In the lab, bulk MnO2 (phase not stated) shows a band gap of 0.25 eV. According to HISS, the (001) face of γ-MnO2 in C2/m, #12 (19.6 Å film) (remark: not the ground state) has a computed bandgap of 2.37 eV.

At the r²SCAN level, a neutral manganese vacancy (next to 1 Cr and 6 Te) in manganese titanium chromium telluride Mn2TiCrTe6 in R3, #146 (30-atom cell) shows a mean radial displacement of the defect's first coordination shell (positive outward) of -0.096 Å and a maximum host-atom displacement Δr_max of 0.149 Å.

At the r²SCAN level, a substitutional antimony impurity at the tin site in intermetallic CaZnSn in P63mc, #186 (1 in 8) shows a lattice parameter a of 4.649 Å, a unit-cell edge length c of 7.604 Å, a mean dopant–neighbour distance over the 10 closest atoms of 3.169 Å and a per-atom volume change ΔV/V0 of 0.591 %.

According to HSE06, a neutral nitrogen vacancy (next to 1 Al, 2 Ga and 1 Y) in yttrium gallium aluminum nitride YGaAl2N4 in Pm, #6 (32-atom cell) has a mean radial displacement of the defect's first coordination shell (positive outward) of -0.045 Å and a maximum host-atom displacement Δr_max of 0.153 Å.

According to PBE0, Ga3AlPAs2Sb in P1, #1 has a computed bandgap of 2.00 eV.

Experimentally, InAs (F-43m) has a formation enthalpy of -60 kJ/mol (298 K, thermochemical tables). At the HSE06 level, 2H-InAs shows an E_f of -0.35 eV atom⁻¹.

At the MS-B86bl level, In3SbTe2 in P-3m1, #164 shows an average DOS within approximately ±0.4 eV of the Fermi level of 0.351 states/eV per atom.

According to HSE06, the (110) face of cadmium oxide CdO in I4/m, #87 (12.8 Å film) has an ionization energy of 6.18 eV.

At the GGA-PBEsol level, a neutral sulfur vacancy (3-fold site) in AuSbS2 in P-1, #2 (32-atom cell, from the pure elements) shows an energy of formation of 1.54 eV.

At the HSE06 level, the (11-20) face of intermetallic CaZn2Bi2 in P-3m1, #164 (9.1 Å film) shows a computed direct band gap of 0.964 eV.

At the LDA level, the (110) face of intermetallic TiAgAl2 in P4mm, #99 (4.2 Å film) shows an E_vac − EF of 4.25 eV.

At the HSE06 level, the (001) face of MgSi2O5 in Cmcm, #63 (14.4 Å film) shows a γ_surf of 0.84 J/m^2.

At the GGA-PBEsol level, a (100)-oriented film of intermetallic Ta6Nb (about 10 Å thick ({210} on the underlying cubic axes)) shows an average DOS within approximately ±0.2 eV of the Fermi level of 1.274 states/eV per atom.

At the r2SCAN-L level, intermetallic Ti2Al in I4/mmm, #139 shows an average DOS within approximately ±0.4 eV of the Fermi level of 0.846 states/eV per atom.

According to LAK, a neutral sulfur vacancy (next to 1 Sn and 2 W) in a sheet of tin tungsten molybdenum sulfide SnWMoS6 (27-atom cell) has an ionization energy of 5.60 eV.

According to r2SCAN+D3(BJ)+SOC, the (111) face of Ti6CSb2 in Fm-3m, #225 (14.3 Å film) has an E_vac − EF of 4.02 eV.